First-principles data

According to phonons alone in r2SCAN, at 300 K, ScNi4Sn [F-43m] has an electron MFP at 300 K from r²SCAN of 3.2 nm.
At the r2SCAN+U level, CrV(P2O7)2 [P1] shows a MFP above which phonons contribute half of κ_L at 600 K from the Boltzmann transport equation with r²SCAN+U of 7.5 nm and a relative weight of four-phonon processes in the scattering of heat-conducting phonons at 600 K (r2SCAN+U Boltzmann transport) of 34.0 %.
At the AMSET without the carriers' screening of phonons (r2SCAN's bands fitted to HSE06's, with spin-orbit coupling) level, ScIn3S6 [R3] shows a fraction of hole scattering due to polar phonons in the pure crystal at 900 K of 98 %, an AMSET p-type PF_best/PF_worst at 900 K and the optimal doping for the best axis of 1.2, a maximum p-type power factor along the best axis at 900 K from AMSET of 9.2 μW/(cm K²), a hole conductivity σ_p from AMSET (10¹⁹ holes/cm³, 900 K) of 3 S/cm and a hole mobility at p = 10¹⁹ cm⁻³ and 900 K (AMSET) of 2 cm²/Vs.
At the a fit to the RPA's screening (on r2SCAN's bands) level, normal spinel MgAl2O4 shows an inverse screening length of 1.47 Å⁻¹.
At the r2SCAN+rVV10 level, Cd2SnGeP4 [I-4] (temperature: 300, grain: 1) shows a c-axis κ_lat at 300 K from first-principles Boltzmann transport (r²SCAN) of 12.45 W m-1 K-1.
At the r²SCAN level, ScRuSn [I4/mmm] shows a volume of 20.4 Å³/atom.
According to r2SCAN+U+rVV10, Co4Ta2O9 [P-3c1] (remark: the magnetic order is undecided) has a net magnetic moment μ of 0.00 Bohr magnetons per atom.
At the r²SCAN level, the (102) facet of omega-IrCu2Al7 shows a workfunction of 4.29 eV.
At the HSE level, Sc2O2Se [P-3m1] shows a computed E_g (direct) of 2.92 eV and a computed E_gap with SO coupling of 1.95 eV.
At the r²SCAN level, Ti3WN4 [Pm-3m] shows a density of 8.28 g/cm³, a decomposition energy ΔE_d (compound minus competing phases) of 139 meV/atom, an E_coh per atom of 6.58 eV atom⁻¹ and an electronic DOS g(E_F) of 0.49 per eV per atom.
According to r²SCAN, HfO2 [P4_2/nmc] has a high-frequency dielectric constant ε_∞ of 4.73, a lowest Γ-point optical vibrational wavenumber of 59 cm-1, a highest zone-centre phonon wavenumber with the longitudinal-optical (LO) correction of 724 cm-1 and an average frequency ω_avg of the polar lattice vibrations of 61 cm-1. In experiments on HfO2 (phase not stated), the electronic permittivity is 4 (from refractive index squared).
At the HSE level, Sr3MgGeN4 [Pnna] shows a volume of 16.3 Å³/atom. In experiments on it, the volume is 16.37 Å³/atom (diffraction).
According to r²SCAN, Cd2ZnS3 [Imm2] has a κ_L along the highest-κ direction at 300 K (r2SCAN, BTE) of 11.02 W m-1 K-1.
According to HSE, ReAlGe [I4mm] has a computed VBM–CBM gap of 0.59 eV.
At the r²SCAN level, K2ZnGe2O6 [C222_1] shows a heat of formation of -1.91 eV atom⁻¹.
At the r2SCAN+rVV10 level, the (010) surface of LiMgVO4 [Cmcm] shows an ionization energy of 8.04 eV.